Computed values

ferroelectric TaLiO₃, uniaxial strain ∥ [0001]: -3%; r2SCAN meta-GGA; volume per atom 10.4 Å3/atom [observed: unstrained TaLiO3 (R3c): volume 10.57 Å³/atom (293 K, diffraction)]
Pt₆VTa in Cmmm, #65; TM; volume per atom 15.0 Å3/atom
InAu₅Sb in P4/mmm, #123; r2SCAN+rVV10; volume per atom 19.9 Å3/atom
Mg₆SeTe₅ in R3, #146, biaxially strained by +2% in the (101̄0) plane; r2SCAN meta-GGA; volume per atom 33.1 Å3/atom
Ba₂KSbO₅ in Immm, #71; DFT (PBEsol); volume per atom 17.3 Å3/atom
Ba5In in P4/mmm; r2SCAN meta-GGA; volume per atom 57.4 Å3/atom
Sn₂Cd₂HgTe₅ in Imm2, #44; PET-OMAD-S (machine-learned potential); volume per atom 28.4 Å3/atom
SnCdPbS₃ in P3m1, #156, biaxially strained by -0.75% in the (0001) plane; HISS; volume per atom 23.4 Å3/atom
Ge3Si5 in I-42m; DFT (PBEsol); volume per atom 20.9 Å3/atom
HgLi₂Br₄ in I4̄2m, #121; r2SCAN+D4; volume per atom 28.5 Å3/atom
Au₄LaSr in Cmmm, #65; HSE06 hybrid DFT; volume per atom 25.5 Å3/atom
TiCrSiC₃ in P3m1, #156; MACE-MPA-0 (machine-learned potential); volume per atom 11.2 Å3/atom